Calculated properties

BLYP gives delafossite copper aluminum oxide (R-3m, #166) a lattice constant a of 2.912 Å and a lattice constant c of 17.208 Å. When it is measured, a = 2.857, c = 16.939 Å (delafossite).

rVV10 gives CsTmZnTe3 (Cmcm) a lattice constant a of 4.420 Å, a lattice constant b of 16.713 Å and a lattice constant c of 11.679 Å. When it is measured, a = 4.347, b = 16.712, c = 11.516 Å (153 K, diffraction, on the paper's own axes).

r2SCAN meta-GGA gives wurtzite-stannite Cu2MgSiS4 a lattice constant a of 7.538 Å, a lattice constant b of 6.399 Å and a lattice constant c of 6.166 Å. In the lab, it shows a = 7.563, b = 6.448, c = 6.179 Å (single crystal, single-crystal X-ray diffraction, on the paper's own axes).

r2SCAN meta-GGA predicts that lanthanum nickel carbide (LaNiC2) (Amm2, #38) has a lattice constant a of 4.010 Å. When it is measured, a = 3.96, b = 4.564, c = 6.203 Å (orthorhombic Amm2, powder XRD, on the paper's own axes).

BEEF-vdW gives aluminum chloride (AlCl3) (C2/m, #12) a lattice constant a of 6.039 Å, a lattice constant b of 10.452 Å, a lattice constant c of 6.422 Å and a cell angle β of 108.01 degrees. In experiments on it, a = 5.914, b = 10.234, c = 6.148 Å (diffraction structure refinement, on the paper's own axes).

vdW-DF2 predicts that CsCl-type LuPd has a lattice constant a of 3.525 Å. In experiments on LuPd (Pm-3m), a = 3.422 Å (diffraction).

optB88-vdW predicts that Th7Rh3 (P63mc) has a lattice constant a of 10.046 Å and a lattice constant c of 6.299 Å. Experimentally, it has a = 10.028, c = 6.293 Å (diffraction).

AM05 predicts that EuIrGe3 (I4mm, #107) has a lattice constant a of 4.381 Å and a lattice constant c of 9.985 Å. In experiments on it, a = 4.43, c = 10.041 Å (tetragonal BaNiSn3-type, powder XRD).